{"compound": "orthorhombic HfCdAg2Se2Te2", "space_group": "Fmm2, #42", "method": "PBE0", "computed minimum direct energy gap [eV]": 2.365}
{"compound": "hexagonal RuHfC", "space_group": "P-62m, #189", "method": "PET-OMAD-S (machine-learned potential)", "lowest q = 0 optical phonon frequency ν_opt (minus sign if imaginary) [cm⁻¹]": 130.3}
{"compound": "rhombohedral NbHfC2", "space_group": "R3m, #160", "system": "in the unit cell of TiNbC2", "method": "TM", "DOS within ~0.2 eV of E_F [states/eV per atom]": 0.451, "Fermi velocity averaged over the Fermi surface [10⁵ m/s]": 3.286}
{"compound": "trigonal Ti2TaC2N", "space_group": "P3m1, #156", "method": "MACE-MPA-0 (machine-learned potential)", "second-order elastic constant C44 [GPa]": 192.4, "VRH Poisson's ratio": 0.236, "longitudinal acoustic velocity (polycrystalline average) [km/s]": 7.934, "transverse elastic wave velocity in the polycrystal [km/s]": 4.666, "elastic-constant Debye temperature T_D [K]": 706.7}
{"compound": "rhombohedral ordered Cd0.25Zn0.75O", "space_group": "R-3m, #166", "method": "DFT (PBEsol)", "remark": "doubtful: the gap is so narrow that the bands may be inverted", "conduction-band effective mass [m_0]": 0.16}
{"compound": "cubic InSc7", "space_group": "Fm-3m, #225", "method": "DFT (PBEsol)", "formation energy per atom [eV per atom]": -0.11}
{"compound": "CaSnC4N4S4", "space_group": "C2", "method": "hybrid DFT (HSE06)", "computed minimum direct energy gap [eV]": 3.825}
{"compound": "tetragonal V3HfP2", "space_group": "I4mm, #107", "method": "hybrid DFT (HSE06)", "remark": "without LO-TO splitting", "top zone-centre optical mode [cm⁻¹]": 445}
{"compound": "orthorhombic LiSi2As3", "space_group": "Imm2, #44", "method": "SevenNet-l3i5 (machine-learned potential)", "compression modulus [GPa]": 59}
{"compound": "rock salt CaTe", "method": "DFT (LDA)", "VRH Poisson's ratio": 0.243, "longitudinal acoustic velocity (polycrystalline average) [km/s]": 4.194, "transverse elastic wave velocity in the polycrystal [km/s]": 2.443, "elastic-constant Debye temperature T_D [K]": 259.3}
{"compound": "trigonal ordered Ga0.5Al0.5Sb", "space_group": "P3m1, #156", "system": "+2% [0001] uniaxial strain, lateral dimensions fixed", "method": "DFT (PBEsol)", "energy difference ΔE with respect to the unstrained lattice [meV atom⁻¹]": 3.486, "σ_uniaxial (tensile > 0) [GPa]": 2.159}
{"compound": "rhombohedral In2LaNaBr6", "space_group": "R3, #146", "method": "DFT (PBEsol)", "formation energy per atom [eV per atom]": -1.45}
{"compound": "Mg3N2", "space_group": "R-3c", "system": "at 8 GPa", "method": "DFT (LDA)", "computed band gap E_g [eV]": 1.77, "measured": "Mg3N2 (Ia-3) at ambient pressure: band gap 2.8 eV"}
{"compound": "hexagonal ScCaLiF6", "space_group": "P-6, #174", "method": "DFT (PBEsol)", "remark": "without LO-TO splitting", "top zone-centre optical mode [cm⁻¹]": 454}
{"compound": "tetragonal ordered TaVW0.5Mo0.5", "space_group": "P4mm, #99", "method": "DFT (LDA)", "formation energy per atom [eV per atom]": -0.07}
{"compound": "BaPdSnSi2", "space_group": "I4mm", "system": "+3% shear strain between [001] and [110]", "method": "DFT (r2SCAN)", "remark": "without LO-TO splitting", "top zone-centre optical mode [cm⁻¹]": 280}